Computed values

Formula & Space group & System & Functional & Calculated electronic band gap [eV] & experiment \\
\hline
Zn7AlOF15 & Pmm2, No. 25 & - & HSE06 & 4.58 & - \\
Mo4Ge3Si5 & P4/nmm, No. 129 & - & r²SCAN & 0.00 & - \\
Mn4VN5 & I4/m, No. 87 & - & HSE06 & 0.00 & - \\
K2Zn13Te14 & P-4m2, No. 115 & - & HSE06 & 2.02 & - \\
SiN & Pbca & - & HSE06 & 3.40 & - \\
Hf15OsO32 & P1, No. 1 & - & HSE06 & 2.70 & - \\
In6Se7 & P2_1/m, No. 11 & - & r²SCAN+rVV10 & 0.00 & band gap = 0.52 eV (thermal activation of intrinsic conductivity) \\
Ba7Cu8ZnSi16O48 & P1, No. 1 & - & HSE06 & 3.73 & - \\
InGa3Te4 & P2/m, No. 10 & - & HSE06 & 1.45 & - \\
CsRbZn8Sb2Te6O32 & P-1, No. 2 & - & HSE06 & 2.67 & - \\
K2BaO2 & P-3m1, No. 164 & - & HSE06 & 3.75 & - \\
yttrium orthoaluminate (YAlO3) & Pnma, No. 62 & - & HSE06 & 7.35 & - \\
GaCl3 & P21/c & - & HSE06 & 5.39 & - \\
Ca2Th2Ge3 & P2_13, No. 198 & without spin polarization & r²SCAN & 0.29 & - \\
CuZn2BS4 & I-42m, No. 121 & - & HSE06 & 3.40 & - \\
Ac3ThRh4 & Pmm2, No. 25 & - & r²SCAN & 0.00 & - \\
Rb4SeS5 & Pmc2_1, No. 26 & - & r²SCAN+rVV10 & 1.46 & - \\
ScAgC6Te2 & P2_1/m, No. 11 & - & r²SCAN+rVV10 & 0.00 & - \\
K2HfO3 & Pnma, No. 62 & - & HSE06 & 5.20 & - \\
Sc4Te5Se & C2/m, No. 12 & - & r²SCAN+rVV10 & 0.00 & - \\
TiSi31 & I-43m, No. 217 & - & r²SCAN & 0.69 & - \\
Cu2MgAl3PS5 & P-4m2, No. 115 & - & HSE06 & 2.76 & - \\
LaLuSe3 & Pnma, No. 62 & - & HSE06 & 1.20 & - \\
half-Heusler LiMgSb & - & - & HSE06 & 1.66 & - \\